First-principles data

tetragonal Rb2Mg2SbBi (P4mm), on the lattice of K2Mg2SbBi by GGA-PBE -> minimum optical phonon frequency ω_min at the Γ point (imaginary modes negative) 57.55 1/cm
trigonal CuAlTe2 (copper aluminum telluride) (P3m1), +1% biaxial strain in the (0001) plane, other dimensions held by PET-MAD-S 1.6+D3(BJ) (machine-learned potential) (remark: without LO-TO splitting) -> maximum zone-center phonon frequency (no LO-TO splitting) 373 1/cm
NiFe (C2/m), +1.5% biaxial strain in the (001) plane, other dimensions held by GGA-PBEsol -> avg. NN distance r_NN 2.453 Å, shortest Fe–X distance (X in the first shell) 2.453 Å, longest center-to-vertex distance in the Fe coordination polyhedron 2.569 Å
α-PbO (P4/nmm), +2.25% biaxial strain in the (001) plane, other dimensions held by LDA (remark: doubtful) -> directionally averaged hole effective mass (harmonic mean) 1.511 m_0
tetragonal ordered Hf0.5Ti0.5N (P4/mmm) by GGA-PBE -> cell volume per atom 10.8 Å^3/atom
CdI2 (cadmium iodide), two-dimensional (2D) nanosheet by GGA-PBE -> avg. NN distance r_NN 3.037 Å, distance between the outermost atomic planes 3.442 Å, cell length a 4.333 Å, ⟨d_NN⟩ (Cd site, 6-fold coordination) 3.037 Å
tetragonal VMn7C2 (vanadium manganese carbide) (P4/mmm) by LDA (remark: doubtful) -> cell volume per atom 10.1 Å^3/atom
hexagonal FeI3O9 (P63), +2.4% uniaxial strain along [0001] by GGA-PBE (remark: not the ground state) -> axial stress under uniaxial loading (tensile positive) 0.469 GPa
tetragonal B2AsSb (P-4m2) by GW (G₀W₀@LDA) -> calculated band gap 1.38 eV
trigonal ordered Cd0.25Zn0.75S (P3m1) by GGA-PBE -> calculated band gap 1.51 eV [measured: Cd0.25Zn0.75S (alloy, P63mc): band gap 3.2 eV (film, optical absorption)]
tetragonal CaZn3O4 (calcium zinc oxide) (I-42m), +1% uniaxial strain along [100] by PET-OMat-S+D3(BJ) (machine-learned potential) -> cell volume per atom 13.2 Å^3/atom
rhombohedral TiMo2Si2C5 (R3m), +3% uniaxial strain along [1-100] by SevenNet-0 (machine-learned potential) -> E_strain 4.877 meV per atom, axial stress under uniaxial loading (tensile positive) 4.460 GPa
SnWO5 (Cc), -2% uniaxial strain along [010] by GGA-PBEsol -> E_strain 2.104 meV per atom, axial stress under uniaxial loading (tensile positive) -2.582 GPa
Hf3TiO8 (P-43m) by GGA-PBE -> cell length a 5.069 Å, mass per unit volume 9.067 g/cm3, avg. NN distance r_NN 2.004 Å
rocksalt MgO by GGA-PBEsol -> cell volume per atom 9.3 Å^3/atom [measured: volume 9.34 Å³/atom (296 K, diffraction)]
GaAlO3 (Cm), +3% uniaxial strain along [001], other dimensions held by rev-vdW-DF2 -> directionally averaged hole effective mass (harmonic mean) 3.551 m_0
HfN (P63/mmc), started as P63/mmc by r²SCAN -> electronic DOS in a window of about ±0.2 eV centered on the Fermi energy 0.236 states/eV per atom, average electron speed at the Fermi level 7.325 10⁵ m/s
Zn2InGaAl2O8 (Pm) by GGA-PBE -> mass per unit volume 5.337 g/cm3, avg. NN distance r_NN 1.945 Å, cell length a 5.580 Å, unit cell dimension b 3.217 Å, length of lattice vector c 8.810 Å, conventional unit cell angle β 101.9 degrees
rhodochrosite (MnCO3) by B3LYP -> magnetization M 0.00 Bohr magnetons per atom
rhombohedral BiSbSeTe2 (R3m) by PBE+D3(BJ) -> polycrystalline shear modulus in the Voigt-Reuss-Hill approximation 24.56 GPa, Hill Young's modulus E_H 60.90 GPa, second-order elastic constant C11 82.84 GPa, second-order elastic constant C12 20.02 GPa, second-order elastic constant C13 26.37 GPa, second-order elastic constant C33 48.28 GPa
monoclinic ordered Cd0.75Zn0.25S0.25Se0.75 (Cm) by GGA-PBEsol -> m_e* 0.07 m_0
monoclinic ordered Mg0.4Cd0.6S0.2Te0.8 (Cm), -1.6% uniaxial strain along [010] by PET-MAD-S 1.6 (machine-learned potential) -> cell volume per atom 32.0 Å^3/atom
trigonal MgCu3O4 (magnesium copper oxide) (P3m1) by r²SCAN -> mass per unit volume 5.089 g/cm3, avg. NN distance r_NN 1.936 Å, cell length a 3.181 Å, length of lattice vector c 10.38 Å, ⟨d_NN⟩ (Cu site, 4-fold coordination) 1.950 Å
fluorite-type BaCl2, +1.5% uniaxial strain along [001] by LDA -> cell volume per atom 30.5 Å^3/atom [measured: unstrained BaCl2 (Fm-3m): volume 32.95 Å³/atom (diffraction)]